At the PET-OMAD-S+D3(BJ) (machine-learned potential) level, monoclinic Cd$_{2}$Zr$_{2}$P$_{3}$Cl$_{3}$ [C2/m, #12] (uniaxial strain ε = +1% along [001]) shows a mean atomic volume of 21.1 Å³/atom. According to revPBE, GaBP2 [P3m1] has a mean atomic volume of 16.6 Å³/atom. According to PBEsol, AuGaTe2 [R-3m] has a mean atomic volume of 23.6 Å³/atom. At the SevenNet-l3i5 (machine-learned potential) level, tetragonal MgYLuO$_{4}$ [I4mm, #107] shows a mean atomic volume of 12.0 Å³/atom. According to MACE-MPA-0+D3(BJ) (machine-learned potential), tetragonal LiH$_{2}$N [P4$_{2}$/ncm, #138] has a mean atomic volume of 7.4 Å³/atom. Experiment gives LiH2N (I-4) a volume of 8.13 Å³/atom (diffraction). At the MACE-MPA-0 (machine-learned potential) level, trigonal ZrSiO$_{4}$ [P$\bar{3}$m1, #164] shows a mean atomic volume of 23.2 Å³/atom. As measured, ZrSiO4 (I41/amd) has a volume of 10.90 Å³/atom (diffraction). According to PBEsol, BaCaPb2O6 [P4/mmm] has a mean atomic volume of 15.3 Å³/atom. According to PBEsol, WMoN [I41md] (+2% uniaxial strain along [110]) has a mean atomic volume of 11.9 Å³/atom. According to rVV10, cubic C [Fd$\bar{3}$m, #227] has a mean atomic volume of 5.8 Å³/atom. As measured, C (Fd-3m) has a volume of 5.67 Å³/atom (293 K, diffraction). According to PET-OMat-S (machine-learned potential), FeVO4 [Cmmm] has a mean atomic volume of 10.5 Å³/atom. Experiment gives FeVO4 (Cmcm) a volume of 11.86 Å³/atom (diffraction). According to r2SCAN, hexagonal Sn$_{3}$C$_{2}$Ge [P6$_{3}$mc, #186] (-2.25% (0001) biaxial strain) has a mean atomic volume of 19.1 Å³/atom. At the GFN1-xTB (tight binding) level, rhombohedral WS$_{2}$ (uniaxial strain ε = +1.6% along [11$\bar{2}$0]) shows a mean atomic volume of 17.1 Å³/atom. Measurements on unstrained WS2 (R3m) find a volume of 17.74 Å³/atom (diffraction). According to PBE, cubic CuCr$_{4}$AlS$_{8}$ [F$\bar{4}$3m, #216] has a mean atomic volume of 17.7 Å³/atom. According to PET-OMat-S (machine-learned potential), rhombohedral CrCo$_{3}$ [R$\bar{3}$m, #166] has a mean atomic volume of 10.8 Å³/atom. According to PBE+D3(BJ), TiMoS3Se [P3m1] has a mean atomic volume of 18.3 Å³/atom. At the PBEsol level, orthorhombic HfZrO$_{4}$ [Pmmn, #59] (under 3 GPa) shows a mean atomic volume of 10.8 Å³/atom. According to SevenNet-l3i5 (machine-learned potential), Hf1 O6 Ru1 Sn2 [P4/mmm, no. 123] (at 8 gigapascals) has a mean atomic volume of 12.8 Å³/atom. At the MACE-MPA-0 (machine-learned potential) level, Li2TaNbO6 [P4/m] (at 10 GPa) shows a mean atomic volume of 11.0 Å³/atom. At the PET-MAD-S 1.6 (machine-learned potential) level, orthorhombic Na$_{6}$CS [Pmmm, #47] (under 1.5 GPa) shows a mean atomic volume of 24.7 Å³/atom. At the PBEsol level, orthorhombic NbSe$_{2}$F [Amm2, #38] shows a mean atomic volume of 26.6 Å³/atom. According to rev-vdW-DF2, orthorhombic PbSnPF [Amm2, #38] has a mean atomic volume of 23.2 Å³/atom. At the PET-OMat-S (machine-learned potential) level, tetragonal Ti$_{2}$AgIn [P4mm, #99] (uniaxial strain ε = -1% along [100]) shows a mean atomic volume of 18.5 Å³/atom. According to PET-MAD-S 1.6 (machine-learned potential), GaAl3B2N6 [P3m1] has a mean atomic volume of 9.1 Å³/atom. According to PBE, monoclinic TaNbS$_{5}$ [P2$_{1}$/m, #11] has a mean atomic volume of 30.3 Å³/atom. At the PET-OMat-S (machine-learned potential) level, monoclinic WTiO$_{4}$ [P2$_{1}$/c, #14] (uniaxial strain ε = -1% along [100]) shows a mean atomic volume of 11.5 Å³/atom. According to LDA, B2 CsI (under 1.5 GPa) has a mean atomic volume of 40.4 Å³/atom. In experiments on CsI (Pm-3m) at ambient pressure, the volume is 47.62 Å³/atom (diffraction). At the PET-MAD-S 1.6 (machine-learned potential) level, stannite-type Cu$_{2}$ZnSnSe$_{4}$ (+1.5% (100) biaxial strain) shows a mean atomic volume of 23.4 Å³/atom. Experimentally, unstrained Cu2ZnSnSe4 (I-42m) has a volume of 22.93 Å³/atom (diffraction). At the optB88-vdW level, trigonal Pb$_{3}$S$_{2}$Se [P$\bar{3}$m1, #164] shows a mean atomic volume of 27.7 Å³/atom. According to CHGNet 0.3.0 (machine-learned potential), monoclinic Ti$_{2}$NbVO$_{8}$ [C2/m, #12] (under 3 GPa) has a mean atomic volume of 11.0 Å³/atom. At the LDA level, trigonal Co$_{5}$Ag$_{2}$Cu [P3m1, #156] shows a mean atomic volume of 11.8 Å³/atom. According to LDA, spinel CdIn$_{2}$S$_{4}$ has a mean atomic volume of 22.0 Å³/atom. In the lab, CdIn2S4 (Fd-3m) shows a volume of 22.48 Å³/atom (diffraction). At the PBEsol level, tetragonal HfTa$_{2}$NbC$_{4}$ [I4/mmm, #139] (+2.25% (110) biaxial strain) shows a mean atomic volume of 11.6 Å³/atom.